Simulation summary

compound & symmetry & case & functional & remark & result & experimental value \\
\hline
Ga8P3As2Sb3 & Pm & - & PBEsol & doubtful: it includes the strain energy of another functional's geometry & formation energy per atom -0.22 eV per atom & - \\
InNi2Sb & Pmn2_1 & -1.5% uniaxial strain along [001] & CHGNet 0.3.0 (machine-learned potential) & - & volume 16.8 Å³ per atom & - \\
W3NbS4Te4 & Pm & +1.2% biaxial strain in the (010) plane & r²SCAN+D3(BJ) & - & volume 22.9 Å³ per atom & - \\
Al2IrPt & P4/mmm & - & WC & - & electronic DOS in a window of about ±0.2 eV centered on the Fermi energy 0.239 states/eV per atom; Fermi-surface average of vF 8.634 10⁵ m/s & - \\
AuBr & I41/amd & at 4 GPa & r2SCAN & - & conduction-band effective mass 0.16 m0 & - \\
ordered Mg0.375Cd0.125Zn0.5O & Pm & at 3 GPa & PBE & - & cell parameter a 5.269 Å; unit-cell parameter b 6.649 Å; c lattice constant 5.712 Å; crystal density 4.770 g cm⁻³; average nearest-neighbour interatomic distance 1.985 Å; minimum first-shell distance around O 1.939 Å & - \\
LiPdGa2 & P4/mmm & P4/mmm order with 33% unlike pairs & r2SCAN & - & volume 14.4 Å³ per atom & LiPdGa2 (Fm-3m): volume 13.87 Å³/atom (diffraction) \\
NaNb4O18V5 & Cm & - & PBE+U & - & cell parameter a 5.110 Å; unit-cell parameter b 23.23 Å; c lattice constant 5.393 Å; β (conventional cell) 90.50 deg & - \\
GaN2Y & P3m1 & - & PBEsol & - & calculated min. direct gap 1.113 eV & - \\
ordered Hf1.5Zr1.5CN & Pm & - & r2SCAN & - & volume 14.7 Å³ per atom & - \\
CoPdSi2 & P2_1/m & - & LDA & - & electronic DOS in a window of about ±0.2 eV centered on the Fermi energy 0.299 states/eV per atom & - \\
ordered YIn1.5Ga0.5N3 & Pmm2 & at 4 GPa & PBEsol & - & volume 12.5 Å³ per atom & - \\